compound & space group & system & theory & remark & result & experimental value \\
\hline
Ta3VS10 & P4mm & - & DFT-r2SCAN & - & density of states within about 0.4 eV of the Fermi level 0.363 states/eV per atom; spin polarisation near the Fermi level 39.72 %; largest spin moment on one atom 1.348 μB & - \\
TaSiGe$_2$ & P3m1 & - & DFT-PBEsol & - & density of states within about 0.4 eV of the Fermi level 0.590 states/eV per atom & - \\
ReMo3O12 & Pm & - & DFT-PBE & - & density of states within about 0.4 eV of the Fermi level 0.112 states/eV per atom & - \\
Ga3Al3N5P & Cm & +1.5% biaxial strain in the (001) plane & DFT-PBEsol & - & density of states within about 0.4 eV of the Fermi level 0.017 states/eV per atom; energy relative to the unstrained cell 4.707 meV/atom; mean in-plane stress, positive in tension 4.132 GPa & - \\
CuAl2-type CrSb2 & I4/mcm & spins alternating (100) planes & MS2 & - & density of states within about 0.4 eV of the Fermi level 0.700 states/eV per atom; largest spin moment on one atom 2.360 μB & CrSb2 (marcasite, Pnnm): ordered moment = 1.94 μB (for Cr, neutron diffraction) \\
Al$_8$C$_3$Sn$_3$ & C2/m & P = 7.5 GPa & DFT-r2SCAN & - & density of states within about 0.4 eV of the Fermi level 0.229 states/eV per atom & - \\
filled skutterudite LaRu$_4$P$_{12}$ & - & -0.5% isotropic strain within the (001) plane & optB88-vdW & doubtful & density of states within about 0.4 eV of the Fermi level 0.186 states/eV per atom & - \\
TiMoN$_2$ & P$\bar{3}$m1 & ordered P$\bar{3}$m1 structure with 62% unlike-atom pairs & PW91 & - & density of states within about 0.4 eV of the Fermi level 0.383 states/eV per atom & - \\